Computed values

SrZrN2 (space group R-3m) / r2SCAN / atomic volume 15 Å3/atom
Mg6PdO8 (space group Fm-3m) / r2SCAN / atomic volume 10 Å3/atom
Cd2SnGeN4 (space group Pmn2_1) / r2SCAN / atomic volume 14 Å3/atom
Tl(OH)F2 (space group R3m) / r²SCAN+rVV10 / atomic volume 13 Å3/atom
OsSbO4 (space group C2/c) / r2SCAN / atomic volume 13 Å3/atom
Dy2CdO2(BH4)2Br2 (space group P-3) / r²SCAN+rVV10 / atomic volume 12 Å3/atom
HfInB (space group P-3m1) / r2SCAN / atomic volume 16 Å3/atom
nickel tantalate (space group Pbcn) / r²SCAN+U / atomic volume 11 Å3/atom; vs measured: NiTa2O6 (P42/mnm): volume 11.33 Å³/atom (diffraction)